Calculated properties

Hf2Zr2C3N in R-3m was studied in r2SCAN meta-GGA, where its density of states within about 0.2 eV of the Fermi level equals 0.138 states/eV per atom.
Within DFT (PBEsol), Ru2PbSi in P21, no. 4 is found to have a density of states within about 0.2 eV of the Fermi level of 0.652 states/eV per atom.
Within LDA (VWN), WNb2C3 in P-3m1, no. 164 (at 5 GPa) is found to have a density of states within about 0.2 eV of the Fermi level of 0.405 states/eV per atom.
Hf3P2S3 in P-62m (-4.5% biaxial strain in the (0001) plane) was studied in DFT (PBE), where its density of states within about 0.2 eV of the Fermi level equals 0.159 states/eV per atom, its energy relative to the unstrained cell equals 89.67 meV/atom and its mean in-plane stress, positive in tension equals -17.65 GPa.
TaSi4C5 in R3m, no. 160 was studied in GFN1-xTB (tight binding), where its density of states within about 0.2 eV of the Fermi level equals 0.299 states/eV per atom.
Within DFT-LDA, Hf6AlBSb in P-6, no. 174 is found to have a density of states within about 0.2 eV of the Fermi level of 0.493 states/eV per atom.
Within DFT (PBEsol), NbWCo4 in F-43m, no. 216 (+3% uniaxial strain along [001], other dimensions held) is found to have a density of states within about 0.2 eV of the Fermi level of 1.701 states/eV per atom, a spin polarisation near the Fermi level of -11.28 %, an energy relative to the unstrained cell of 12.64 meV/atom and a uniaxial stress, positive in tension of 11.63 GPa.
Within DFT-LDA, Zr2W2C3 in R3m is found to have a density of states within about 0.2 eV of the Fermi level of 0.445 states/eV per atom.
GeGa2Te4 in R3m, no. 160 was studied in DFT-LDA (remark: doubtful), where its density of states within about 0.2 eV of the Fermi level equals 0.231 states/eV per atom.
Within TPSS, rock-salt EuS (-1.6% uniaxial strain along [111]) (remark: doubtful) is found to have a density of states within about 0.2 eV of the Fermi level of 0.830 states/eV per atom and a spin polarisation near the Fermi level of 83.40 %.
As measured, Ni0.5Pt0.5 (alloy, Fm-3m) has an ordered moment of 0.28 μB (for Ni, magnetic diffuse neutron scattering). Within DFT (PBE), NiPt in R-3m, no. 166 is found to have a density of states within about 0.2 eV of the Fermi level of 1.512 states/eV per atom, a mean Fermi velocity of 3.231 10⁵ m/s, a spin polarisation near the Fermi level of -69.70 % and a largest spin moment on one atom of 0.805 μB.
SrPbRu2O6 in I-42m, no. 121 was studied in DFT (PBE), where its density of states within about 0.2 eV of the Fermi level equals 0.495 states/eV per atom, its spin polarisation near the Fermi level equals -33.23 % and its largest spin moment on one atom equals 1.236 μB.
Within DFT-LDA, Ag in R-3m, no. 166 is found to have a density of states within about 0.2 eV of the Fermi level of 0.285 states/eV per atom and a mean Fermi velocity of 12.86 10⁵ m/s.
TaNb3C2N2 in Pmm2, no. 25 (-0.75% biaxial strain in the (100) plane) was studied in DFT (PBE) (remark: doubtful: the k-mesh, or the interpolation on it, may be too coarse), where its density of states within about 0.2 eV of the Fermi level equals 0.453 states/eV per atom.
Within r2SCAN+D4, Ag3Au3Sb2 in R3m, no. 160 (at 8 GPa) is found to have a density of states within about 0.2 eV of the Fermi level of 0.354 states/eV per atom.
Ag3Cu3Sn2 in Pmm2, no. 25 (-0.75% biaxial strain in the (100) plane) was studied in DFT (PBEsol), where its density of states within about 0.2 eV of the Fermi level equals 0.254 states/eV per atom and its mean in-plane stress, positive in tension equals -1.115 GPa.
GePb5C2 in R3m, no. 160 was studied in DFT (PBEsol), where its density of states within about 0.2 eV of the Fermi level equals 0.326 states/eV per atom.
Within optB88-vdW, SrSn2Sb2 in P-3m1 (on the lattice of SrZn2Sb2) is found to have a density of states within about 0.2 eV of the Fermi level of 0.383 states/eV per atom.
As measured, Fe (Im-3m) has a shear modulus of 80.26 GPa (298 K), a Young's modulus of 200 GPa (α) and a C11 of 241 GPa (α, 298 K). bcc Fe in Im-3m was studied in DFT (PBE), where its density of states within about 0.2 eV of the Fermi level equals 0.966 states/eV per atom, its mean Fermi velocity equals 3.999 10⁵ m/s, its spin polarisation near the Fermi level equals 46.27 %, its shear modulus (Hill average) equals 84.30 GPa, its Young's modulus (Hill average) equals 221.4 GPa and its elastic constant C11 equals 287.2 GPa.
TaZrCN in Pmm2, no. 25 (at 4 GPa) was studied in revPBE, where its density of states within about 0.2 eV of the Fermi level equals 0.771 states/eV per atom and its mean Fermi velocity equals 3.032 10⁵ m/s.
Ti2CdPb in Pmmm (+1.5% biaxial strain in the (001) plane, other dimensions held) was studied in DFT (PBEsol), where its density of states within about 0.2 eV of the Fermi level equals 0.852 states/eV per atom, its mean Fermi velocity equals 3.108 10⁵ m/s, its energy relative to the unstrained cell equals 5.796 meV/atom and its mean in-plane stress, positive in tension equals 3.307 GPa.
CaGa2Al2 in Imm2 (on the lattice of SrGa2Al2) was studied in DFT (PBEsol), where its density of states within about 0.2 eV of the Fermi level equals 0.252 states/eV per atom.
A sheet of Cr2PbGeI2 (+1.5% biaxial strain in its plane) was studied in DFT (PBE) (remark: doubtful), where its density of states within about 0.2 eV of the Fermi level equals 0.410 states/eV per atom and its spin polarisation near the Fermi level equals 66.15 %.
Au4AgIn2Sn in Pmm2, no. 25 was studied in DFT-LDA, where its density of states within about 0.2 eV of the Fermi level equals 0.320 states/eV per atom.
TaNb2C3 in Immm (+1.5% biaxial strain in the (001) plane) was studied in DFT (PBE), where its density of states within about 0.2 eV of the Fermi level equals 0.354 states/eV per atom, its energy relative to the unstrained cell equals 9.905 meV/atom and its mean in-plane stress, positive in tension equals 9.239 GPa.
Tc2N in P63/mmc was studied in LAK, where its density of states within about 0.2 eV of the Fermi level equals 0.488 states/eV per atom.
SnCd3Se2Te2 in P4mm, no. 99 (+0.8% uniaxial strain along [110]) was studied in rev-vdW-DF2, where its density of states within about 0.2 eV of the Fermi level equals 0.267 states/eV per atom, its energy relative to the unstrained cell equals 0.341 meV/atom and its uniaxial stress, positive in tension equals 0.649 GPa.
Ni3Cu3Sn2 in R3m, no. 160 (at 1.5 GPa) was studied in WC, where its density of states within about 0.2 eV of the Fermi level equals 0.457 states/eV per atom.
Within DFT-LDA, Cu6InBi in Pmm2, no. 25 (+1.5% biaxial strain in the (001) plane) is found to have a density of states within about 0.2 eV of the Fermi level of 0.271 states/eV per atom, an energy relative to the unstrained cell of 3.168 meV/atom and a mean in-plane stress, positive in tension of 2.314 GPa.
MnCo in Pm-3m, no. 221 (+1.5% biaxial strain in the (111) plane) was studied in DFT-LDA, where its density of states within about 0.2 eV of the Fermi level equals 1.032 states/eV per atom, its mean Fermi velocity equals 2.687 10⁵ m/s, its spin polarisation near the Fermi level equals 79.23 %, its largest spin moment on one atom equals 2.560 μB, its energy relative to the unstrained cell equals 7.186 meV/atom and its mean in-plane stress, positive in tension equals 7.142 GPa.
Cr3GaP in Pm-3m, no. 221 was studied in DFT (PBEsol), where its density of states within about 0.2 eV of the Fermi level equals 0.875 states/eV per atom, its spin polarisation near the Fermi level equals -21.67 %, its shear modulus (Hill average) equals 43.71 GPa, its Young's modulus (Hill average) equals 116.3 GPa, its elastic constant C11 equals 315.1 GPa and its elastic constant C12 equals 14.42 GPa.
Within DFT (PBEsol), MgMo4Al in C2/m, no. 12 (+1.2% biaxial strain in the (001) plane) is found to have a density of states within about 0.2 eV of the Fermi level of 0.766 states/eV per atom, an energy relative to the unstrained cell of 3.110 meV/atom and a mean in-plane stress, positive in tension of 2.811 GPa.